First-principles data

PBE+D3(BJ) predicts that NbWS4 [P-6m2] has a V/N of 18 A^3/atom.
EAM (force field) gives Co5Pd2 [C2/m] (-1.5% biaxial strain in the (100) plane) a V/N of 12 A^3/atom.
Experiment gives unstrained WSi2 (I4/mmm) a volume of 13.48 Å³/atom (diffraction). PW91 predicts that tetragonal tungsten disilicide (-2.4% biaxial strain in the (001) plane) has a V/N of 13 A^3/atom.
DFT (PBE) predicts that Fe2CoPt [Amm2] has a V/N of 13 A^3/atom.
DFT-LDA predicts that Sc2InN3 [Immm] has a V/N of 11 A^3/atom.
MACE-MPA-0 (machine-learned potential) predicts that Ir5Sn7 [I4mm] has a V/N of 20 A^3/atom.
rev-vdW-DF2 predicts that GeBiSbTe4 [R3m] (-1% biaxial strain in the (0001) plane) has a V/N of 32 A^3/atom.
When unstrained HfN (Fm-3m) is measured, the volume is 11.53 Å³/atom (diffraction). DFT-LDA gives rock-salt HfN [Fm-3m] (-3% biaxial strain in the (001) plane) a V/N of 11 A^3/atom.
DFT (PBE) gives MoFeB8 [C2/m] a V/N of 8 A^3/atom.
DFT (PBE) gives GeSi7 [R3] a V/N of 19 A^3/atom.
rev-vdW-DF2 gives TiMoTe4 [P-3m1] (-3% biaxial strain in the (0001) plane) a V/N of 25 A^3/atom.
r2SCAN meta-GGA gives Li2BiNbO6 [Fm-3m] a V/N of 13 A^3/atom.
MACE-MPA-0 (machine-learned potential) gives Ga2Al3BN6 [P3m1] a V/N of 10 A^3/atom.
DFT (PBE) predicts that ZrNbF6 [Fm-3m] (-1% biaxial strain in the (111) plane) has a V/N of 18 A^3/atom.
DFT (PBEsol) predicts that InGaAl2Sb4 [Pm] (-1% uniaxial strain along [001]) has a V/N of 30 A^3/atom.
In experiments on HgSe (F-43m), the volume is 27.98 Å³/atom (diffraction). r2SCAN+D3(BJ) predicts that cinnabar-type mercury selenide [P3121] has a V/N of 26 A^3/atom.
DFT (PBEsol) gives Li8TiO6 [R-3] a V/N of 8 A^3/atom.
When unstrained InN (P63mc) is measured, the volume is 15.39 Å³/atom (diffraction). GFN1-xTB (tight binding) predicts that indium nitride (+3% biaxial strain in the (0001) plane) has a V/N of 18 A^3/atom.
AM05 predicts that tin(II) bromide [P42/mnm] has a V/N of 37 A^3/atom.
SevenNet-l3i5 (machine-learned potential) gives Li2TaNbO6 [R-3] a V/N of 11 A^3/atom.
PBE+D3(BJ) gives TaWS2Se2 [P3m1] a V/N of 19 A^3/atom.
MACE-MPA-0 (machine-learned potential) gives Al3N2Sb [P3m1] (remark: doubtful: it relaxed to a cell whose proportions differ from the given one's by over 8%) a V/N of 15 A^3/atom.
PBE+D2 predicts that GeSiC2 [P-6m2] has a V/N of 14 A^3/atom.
PET-OMAD-S (machine-learned potential) predicts that GeSn4S2Te3 [I4mm] (at 1 GPa) has a V/N of 27 A^3/atom.